Calculated properties

| crystal | symmetry | system | method | remark | result | observed |
|---|---|---|---|---|---|---|
| orthorhombic Zr2PbBaO6 | Cmmm | - | MACE-MPA-0 (machine-learned potential) | - | average volume per atom 15.1 Å³ per atom | - |
| MoSe2 | - | nanosheet | HSE06@PBE | - | ionisation energy 5.39 eV | - |
| berndtite (SnS2) | P-3m1 | (0001) in-plane biaxial strain of +2.4%, no out-of-plane cell relaxation | PBE+D3(BJ) | - | energy difference ΔE with respect to the unstrained lattice 11.83 meV/atom; half-trace of the in-plane stress tensor (compression negative) 3.415 GPa | - |
| tetragonal Co8Mo3Ti | P-4m2 | - | r2SCAN | - | magnetization M 1.31 μB per atom | - |
| TaVO5 | Pm | - | PET-OMAD-S (machine-learned potential) | - | average volume per atom 12.4 Å³ per atom | TaVO5 (Pnma): volume = 16.19 Å³/atom (diffraction) |
| TiWAl2 | Cmmm | - | MS2 | - | density of states within about 0.2 eV of the Fermi energy 0.539 states/eV per atom; average electron speed at the Fermi level 4.378 10⁵ m/s | - |
| monoclinic NiPd2PtSi4 | Pm | - | PBE | - | average volume per atom 14.4 Å³ per atom | - |
| TiO | Pm-3m | - | r2SCAN | doubtful: it includes the strain energy of another functional's geometry | heat of formation -2.66 eV per atom | TiO (phase not stated): formation enthalpy = -518.8 kJ/mol, or -2.689 eV/atom (298 K) |
| monoclinic Al3Sc2BN6 | Cm | - | PET-MAD-S 1.6 (machine-learned potential) | without LO-TO splitting | highest optical phonon frequency at Γ 888 cm^-1 | - |
| orthorhombic MnCrSi2 | Pmn2_1 | - | LDA | - | density of states within about 0.2 eV of the Fermi energy 0.843 states/eV per atom; spin polarization near EF 57.21 %; largest local magnetic moment (spin contribution) 0.860 Bohr magnetons | - |
| rhombohedral AlGaS3 | R-3 | - | SevenNet-l3i5 (machine-learned potential) | - | minimum optical phonon frequency ω_min at the Γ point (imaginary modes negative) 74.67 cm^-1 | - |
| tetragonal ordered In0.5Ga0.5Se | I4cm | - | r2SCAN+rVV10 | doubtful: it includes the strain energy of another functional's geometry | heat of formation -0.62 eV per atom | - |